DFT results

AlGaB2N4 (space group Amm2) by PBEsol -> harmonic average of the effective mass of holes over crystal directions 0.620 m0
AlCuTe$_2$ (space group P3m1), -2% equibiaxial strain in (0001) by AM05 (remark: without LO-TO splitting) -> highest-frequency Γ mode without LO–TO splitting 350 cm⁻¹
MnLi$_2$O$_2$ (space group Immm) by PBEsol (remark: not the ground state) -> isotropic aggregate V$_P$ 7.050 km s⁻¹, transverse acoustic velocity v$_T$ in polycrystalline form 4.040 km s⁻¹, elastic-constant Debye temperature T$_D$ 628.8 K
Cu$_5$Pt (space group P$\bar{3}$m1) by r²SCAN -> electronic density of states near the Fermi level (within about 0.2 eV) 0.311 states/eV per atom
PbHfO3 (space group Imma) by LDA (remark: doubtful: it includes the strain energy of another functional's geometry) -> formation enthalpy -2.97 eV atom⁻¹
orthorhombic PtSi by PBEsol -> lattice parameter a 5.585 Å, b-axis length 3.607 Å, unit-cell parameter c 5.913 Å, calculated density 12.44 g/cc, mean nearest-neighbor separation 2.421 Å, shortest bond length from Pt to its first coordination sphere 2.421 Å [lab value: a = 5.595, b = 3.603, c = 5.932 Å (diffraction, on the paper's own axes), density 12.4 g/cm³ (300 K)]
PbGa$_4$Si (space group R3m) by MACE-MPA-0 (machine-learned potential) -> cell volume per atom 22.0 Å^3/atom
MgZn5O6 (space group Cm), +2.4% biaxial strain in the (001) plane by vdW-DF-cx -> harmonic average of the effective mass of holes over crystal directions 0.596 m0, E$_{strained}$ − E$_{unstrained}$ 7.226 meV atom⁻¹, ⟨σ$_∥$⟩ (tension positive) 3.944 GPa
Co$_5$Pd (space group P$\bar{6}$m2) by PBE -> cell volume per atom 11.7 Å^3/atom
ordered InP$_{0.5}$Sb$_{0.5}$ (space group R$\bar{3}$m), at the lattice parameters of In$_2$AsSb by PBE -> electronic density of states near the Fermi level (within about 0.2 eV) 0.547 states/eV per atom, ⟨v$_F$⟩ 7.252 10⁵ m/s
NiNa$_5$SO$_2$ (space group P4/mmm) by PBE -> electronic density of states near the Fermi level (within about 0.2 eV) 0.612 states/eV per atom, spin polarization near the Fermi level -100 %, highest spin magnetic moment among all atomic sites 0.757 μ_B
stishovite (SiO$_2$), uniaxially strained by -1.2% along [110] by PBEsol -> low-frequency dielectric constant 10.6 [lab value: unstrained SiO2 (amorphous, fused quartz): static permittivity 3.78 (at 1 kHz)]
NiPtIr$_2$Si$_4$ (space group Amm2), -3.6% equibiaxial strain in (010) by r2SCAN+rVV10 -> electronic density of states near the Fermi level (within about 0.2 eV) 0.377 states/eV per atom
ordered In$_{0.5}$Al$_{0.5}$N (space group R3m), uniaxially strained by +0.8% along [0001] by PBE -> cell volume per atom 13.3 Å^3/atom
CuCeCaO$_4$ (space group Aem2), +1% biaxial strain in (001), no Poisson relaxation by LDA -> mean nearest-neighbor separation 2.039 Å, shortest bond length from Ca to its first coordination sphere 2.213 Å, distance from calcium to the furthest atom in its first coordination sphere 2.668 Å
GaCl$_2$ (space group Pnna), +1.5% equibiaxial strain in (001) by PBEsol -> E$_{strained}$ − E$_{unstrained}$ 0.868 meV atom⁻¹, ⟨σ$_∥$⟩ (tension positive) 0.318 GPa
Ti$_2$CaSrO$_6$ (space group Imm2) by SevenNet-l3i5 (machine-learned potential) -> formation enthalpy -3.13 eV atom⁻¹
InSb$_3$Te$_6$, sheet by PBEsol+D3 (remark: doubtful: it includes the strain energy of another functional's geometry) -> formation enthalpy -0.07 eV atom⁻¹
ZrHfO4 (space group P21) by PBE (remark: doubtful: it includes the strain energy of another functional's geometry) -> formation enthalpy -3.50 eV atom⁻¹
Se (space group Pm$\bar{3}$m) by LDA (remark: doubtful: it includes the strain energy of another functional's geometry) -> relative total energy (P3121 phase taken as zero) 69.46 meV atom⁻¹
SnPbSb$_2$ (space group P$\bar{6}$m2) by PBE -> electronic density of states near the Fermi level (within about 0.2 eV) 0.251 states/eV per atom, ⟨v$_F$⟩ 6.746 10⁵ m/s
MoAl (space group Cmmm), at the lattice parameters of TiMo by LDA (remark: doubtful) -> electronic density of states near the Fermi level (within about 0.2 eV) 0.670 states/eV per atom
MoHfN$_2$ (space group P$\bar{3}$m1) by r²SCAN -> cell volume per atom 10.9 Å^3/atom
Hf2ZrNbO8 (space group P-4m2), +1.5% uniaxial strain along [110] by PBE -> cell volume per atom 11.3 Å^3/atom
zinc-blende CdSe, -0.75% equibiaxial strain in (111) by Stillinger-Weber (force field) -> E$_{strained}$ − E$_{unstrained}$ 1.116 meV atom⁻¹, ⟨σ$_∥$⟩ (tension positive) -0.870 GPa
TiO$_2$ (space group P4$_2$/nmc) by LDA (remark: doubtful) -> harmonic average of the effective mass of holes over crystal directions 1.117 m0 [lab value: TiO2 (anatase, I41/amd): hole mass 0.8 m_e]
Bi$_2$O$_3$ (space group P$\bar{3}$m1) by r²SCAN (remark: doubtful) -> relative total energy (P21/c phase taken as zero) 95.20 meV atom⁻¹
ZnCuO$_2$ (space group P3m1) by SevenNet-0 (machine-learned potential) -> formation enthalpy -0.93 eV atom⁻¹
Ge3Si5 (space group Cm), +3% biaxial strain in the (100) plane by PBE (remark: doubtful: the gap is so narrow that the bands may be crossed or inverted) -> calculated E$_g$^dir 0.345 eV
EuBa$_2$Si$_6$ (space group P$\bar{3}$m1) by PET-OMat-S (machine-learned potential) (remark: without LO-TO splitting) -> highest-frequency Γ mode without LO–TO splitting 406 cm⁻¹
Co$_2$Si (space group Pnma), FM by PBEsol -> calculated bandgap energy 0.00 eV [lab value: Co2Si (Pnma): band gap 0 eV (metallic, no gap)]
ordered Ta$_{0.25}$Nb$_{0.75}$Se$_2$ (space group P2/m), +1% equibiaxial strain in (100) by SevenNet-l3i5 (machine-learned potential) -> E$_{strained}$ − E$_{unstrained}$ 1.699 meV atom⁻¹, ⟨σ$_∥$⟩ (tension positive) 1.188 GPa